DFT results

[HSE06+BSE] Cl [Cmce], under 8 GPa pressure: ground-state direct-exciton binding energy = 1.447 eV, n at 589 nm including e–h interaction = 2.463
[r2SCAN] Sr4Br3Cl5 [Pm], +1.8% shear strain between [100] and [010]: computed VBM–CBM gap = 5.60 eV
[PBEsol] N3YZr2 [I4/mmm], (001) in-plane biaxial strain of +1%: average DOS within approximately ±0.2 eV of the Fermi level = 0.273 states/eV per atom, energy relative to the unstrained structure = 4.128 meV per atom, direction-averaged in-plane stress σip (positive for tension) = 5.168 GPa
[r²SCAN+D3(BJ)-ATM] GeHfMgO5 [Cmc2_1]: mean electronic dielectric constant ε∞ = 3.588, polarization-averaged long-wavelength refractive index = 1.894
[MACE-MPA-0 (machine-learned potential)] ordered In0.8Ga0.2P0.6Sb0.4 [R3m], under 4 GPa pressure: mean atomic volume = 27.3 A^3/atom
[HSE06+D3] S4SnTe [C2/m]: mean Sn-site bond distance (CN = 6) = 2.567 Å
[MACE-MPA-0+D3(BJ) (machine-learned potential)] InGa5Bi6 [P3m1]: elastic stiffness constant C44 = 13.50 GPa, VRH Poisson's ratio = 0.356, vL (polycrystal) = 3.093 km/s, polycrystalline shear wave velocity = 1.463 km/s, ΘD (elastic) = 154.0 K
[HSEsol+SOC] delafossite PdCoO2 [R-3m]: mean atomic volume = 9.9 A^3/atom
[TM] Al2C [P6_3/mmc]: ΔHf = -0.02 eV atom⁻¹
[PBEsol] ordered Cd0.5Zn0.5S0.25Te0.75 [Pmm2]: computed lowest direct band-gap energy E_dir = 0.658 eV
[DD-PBE0] BeGeN2 [I-42d]: computed lowest direct band-gap energy E_dir = 4.773 eV [measured: BeGeN2 (Pmc21): band gap 4.9 eV (powder, diffuse reflectance)]
[PBEsol] AgSn2Ti6 [P-62m]: bulk modulus = 123 GPa
[r2SCAN] Sn2Zr [Cmcm]: average DOS within approximately ±0.2 eV of the Fermi level = 0.315 states/eV per atom
[r2SCAN] Ru3Si2 [P-3m1]: average DOS within approximately ±0.2 eV of the Fermi level = 0.999 states/eV per atom, isotropically averaged Drude plasma energy = 6.242 eV, intraband plasma energy for polarisation parallel to the basal plane = 6.582 eV, intraband plasma frequency ωp (E ∥ c) = 5.501 eV, (ρλ)_avg over directions = 6.252 10⁻¹⁶ Ω m², resistivity–mean free path product in the basal plane = 5.765 10⁻¹⁶ Ω m²
[r2SCAN] rutile O2Sn, (100) in-plane biaxial strain of +1.5%: energy relative to the unstrained structure = 4.828 meV per atom, direction-averaged in-plane stress σip (positive for tension) = 4.245 GPa
[r2SCAN] CsPSSe2 [Immm], uniaxial [100] strain of +0.8%: computed lowest direct band-gap energy E_dir = 1.667 eV
[r²SCAN+rVV10] HfNi2Si3 [P-4m2]: average DOS within approximately ±0.2 eV of the Fermi level = 0.293 states/eV per atom
[PBEsol] ordered NbRh2Zn0.5Hg0.5 [Cmmm]: bulk modulus = 229 GPa
[SCAN] theta-MnN, biaxially strained by +2.4% in the (001) plane, cell otherwise fixed: average DOS within approximately ±0.4 eV of the Fermi level = 0.296 states/eV per atom, highest spin moment of any atom = 3.686 μ_B [measured: unstrained MnN (θ, tetragonally distorted rocksalt, I4/mmm): ordered moment 3.3 μB (for Mn, 298 K, neutron powder diffraction)]
[rVV10] S2Sb2Se [R-3m]: mean atomic volume = 26.2 A^3/atom
[PBEsol] Au3Cu2Zr3 [P-62m]: mean atomic volume = 17.5 A^3/atom
[MACE-MPA-0 (machine-learned potential)] AgTe2Y [P2/m]: min. optical phonon freq. at Γ (imag. as negative) = 35.24 cm^-1
[rev-vdW-DF2] Ag2LaMgZn2 [P-3m1]: mean atomic volume = 20.8 A^3/atom
[MN12-SX] BBe2F2KO3 [R32], (10-10) in-plane biaxial strain of -1.5%: computed lowest direct band-gap energy E_dir = 7.795 eV [measured: unstrained BBe2F2KO3 (R32): optical gap 8.43 eV (UV absorption edge)]